Simulation summary

Compound, Space group, System, Method, Remark, Result, measured
L21 AlFe2V, -, "(110) biaxial strain, ε = +1%", PBE, -, strain energy Es 3.094 meV atom⁻¹; mean in-plane stress σ∥ (positive = tensile) 4.261 GPa, -
ordered GaP0.5As0.5, P3m1, -, PBE, doubtful: it includes the strain energy of another functional's geometry, E_form -0.34 eV atom⁻¹, -
NbNa3O8, I-42m, "(001) biaxial strain, ε = -1%", PBE, -, lattice parameter along the a axis 6.153 Å; c-axis lattice parameter 8.207 Å; density ρ 3.099 g/cc; mean nearest-neighbor separation 1.757 Å; shortest bond length from Na to its first coordination sphere 2.319 Å; longest Na–neighbour distance in the first coordination sphere 2.382 Å, -
epsilon-FeSi, P213, -, PBE, -, calculated energy gap 0.15 eV, "band gap 0.06 eV (cubic, single crystal, electrical resistivity)"
Nb6CN2, P-3m1, "(0001) biaxial strain, ε = -3%", AM05, "doubtful: the average over energy may be far from the value at the Fermi level itself, and can even change the other way", density of states N(E) averaged over approximately EF ± 0.2 eV 0.466 states/eV per atom, -
ScSn3N4, Pm-3m, -, r2SCAN, -, density of states N(E) averaged over approximately EF ± 0.2 eV 0.347 states/eV per atom, -
Ca3PCl3, Pm-3m, -, PBEsol, -, static dielectric constant κ 10.5, -
VCrO3, R32, "(0001) biaxial strain, ε = -2%", PBE, -, largest local magnetic moment (spin contribution) 2.459 Bohr magnetons; strain energy Es 6.092 meV atom⁻¹; mean in-plane stress σ∥ (positive = tensile) -4.714 GPa, -
FeCoPd2B2, Fmm2, -, PBEsol, -, density of states N(E) averaged over approximately EF ± 0.2 eV 0.828 states/eV per atom; spin polarization near the Fermi level -46.61 %; largest local magnetic moment (spin contribution) 2.276 Bohr magnetons, -
Au2InSb3, P3m1, -, PBE, -, density of states N(E) averaged over approximately EF ± 0.2 eV 0.554 states/eV per atom, -
Ru3VZr2Si3, Amm2, -, TPSS, doubtful: it includes the strain energy of another functional's geometry, E_form -0.80 eV atom⁻¹, -
CdPbSe2, P3m1, -, LDA, -, calculated energy gap 0.70 eV, -